compound & space group & case & method & remark & result & measured \\
\hline
rock-salt lithium bromide & - & - & PBE+D3 & - & frequency of the highest optical mode at Γ with LO–TO splitting 344 1/cm; LO phonon frequency at Γ 344 1/cm & zone-centre LO phonon = 325 cm⁻¹ (NaCl type, infrared reflectivity oscillator fit) \\
ilmenite-type cobalt metatitanate & - & - & r2SCAN+D3 & - & local spin moment on Co 2.52 Bohr magnetons & ordered moment = 3.08 μB (ilmenite, for Co, 1.5 K, neutron powder diffraction) \\
orthorhombic perovskite neodymium scandium oxide & - & - & revPBE+D3 & - & high-frequency relative permittivity 4.88 & - \\
fluorite CdF2 & Fm-3m & - & r2SCAN+D4 & - & lattice parameter a 5.376 Å & a = 5.39 Å (cF12) \\
lithium orthothiogermanate & Pnma & - & RPBE & - & lattice parameter a 14.293 Å; unit cell dimension b 7.909 Å; unit cell dimension c 6.333 Å & a = 14.034, b = 7.755, c = 6.15 Å (diffraction, on the paper's own axes) \\
Zr3Al & Pm-3m & - & r²SCAN & - & ΔE_f -0.31 eV atom⁻¹ & - \\
cubic aluminum monophosphide & - & - & BLYP & - & ΔE_f -0.87 eV atom⁻¹ & formation enthalpy = -164.4 kJ/mol (cubic, 298 K) \\
Na2Mg(CO3)2 & R-3 & - & optB86b-vdW & - & compression modulus 73 GPa & bulk modulus = 71.1 GPa (single crystal, synchrotron single-crystal XRD in a diamond-anvil cell to 13.7 GPa) \\
CeIn3 & Pm-3m & - & PBEsol & - & ΔE_f -0.43 eV atom⁻¹ & formation enthalpy = -47.88 kcal/mol, or -0.5191 eV/atom (AuCu3 type, 298 K, DTA) \\
CdCl2-type iron dichloride & - & - & vdW-DF3-opt2 & - & atomic volume 20.2 Å³ per atom & volume = 21.91 Å³/atom (diffraction) \\
calomel (dimercury dichloride) & - & - & r2SCAN+D4 & without LO-TO splitting & ω_max(Γ) 268 1/cm & highest zone-centre phonon = 279 cm⁻¹ (Raman and infrared spectroscopy) \\
BiMn2O5 & Pbam & - & r²SCAN & - & compression modulus 146 GPa & bulk modulus = 138 GPa (synchrotron powder XRD in diamond anvil cell) \\
cubic sodium chlorate & - & - & vdW-DF2 & - & c33 58.1 GPa; c44 13.7 GPa; c66 13.7 GPa & C44 = 13.2 GPa (77 K, ultrasonic pulse superposition) \\
Na3MoO4Cl & P4/nmm & on the r2SCAN structure & DD-RSH-CAM with spin-orbit coupling & - & theoretical minimum direct band gap 8.64 eV & - \\
tin hexaselenohypodiphosphate & P21/c & - & PBEsol & - & ΔE_f -0.25 eV atom⁻¹ & - \\
strontiofluorite (strontium difluoride) & - & - & r2SCAN+D4 & - & v_L 5.34 km/s; speed of sound (shear) 2.88 km/s; characteristic Debye temperature Θ 379 K & longitudinal speed of sound = 5.249 km/s (fluorite, 298 K, Hill average of single-crystal constants, ultrasonic pulse), transverse speed of sound = 2.857 km/s (fluorite, 298 K, Hill average of single-crystal constants, ultrasonic pulse), Debye temperature = 380 K \\
CuAs2O4 & P42/mbc & - & SCAN & - & magnetic moment 0.14 μ_B/atom & saturation moment per atom = 0.15 μB (tetragonal trippkeite (schafarzikite type), 1.85 K, SQUID magnetization) \\
monoclinic WO3 & P21/c & - & rev-vdW-DF2 & - & lattice parameter a 7.483 Å; unit cell dimension b 7.423 Å; unit cell dimension c 10.557 Å; angle β between lattice vectors a and c 133.77 ° & a = 7.297, b = 7.528, c = 7.68 Å (monoclinic, powder, P21/n setting, XRD Rietveld refinement, on the paper's own axes) \\
orthorhombic potassium tetrathioantimonate & - & - & PBEsol & - & lattice parameter a 10.586 Å; unit cell dimension b 11.266 Å; unit cell dimension c 7.648 Å & a = 10.731, b = 11.279, c = 7.709 Å (powder, 295 K, synchrotron X-ray diffraction, on the paper's own axes) \\
BaHgSe2 & Pmc21 & on the r2SCAN+rVV10 structure & HISS & - & theoretical minimum direct band gap 1.89 eV & band gap = 1.56 eV (optical diffuse reflectance spectroscopy) \\
Ba3Dy2P4S16 & Pbcn & - & r²SCAN & - & lattice parameter a 19.276 Å; unit cell dimension b 10.348 Å; unit cell dimension c 12.700 Å & a = 19.112, b = 10.265, c = 12.602 Å (293 K, diffraction, on the paper's own axes) \\
orthorhombic zinc germanium dinitride & - & - & r2SCAN+D3 & - & ΔE_f -0.38 eV atom⁻¹ & - \\
cubic aluminium arsenide & - & - & BEEF-vdW & - & effective isotropic shear modulus μ 41.1 GPa; E (polycrystalline average) 102 GPa; Poisson coefficient ν in the isotropic approximation 0.243; c11 104 GPa; c12 47.5 GPa; c13 47.5 GPa & shear modulus = 44 GPa, Young's modulus = 116 GPa, Poisson's ratio = 0.26 (zincblende), C11 = 119.9 GPa (zincblende), C12 = 57.2 GPa (zinc blende, 300 K) \\
LuNiSi3 & Cmmm & - & r2SCANh & - & lattice parameter a 3.874 Å; unit cell dimension b 20.708 Å; unit cell dimension c 3.878 Å & - \\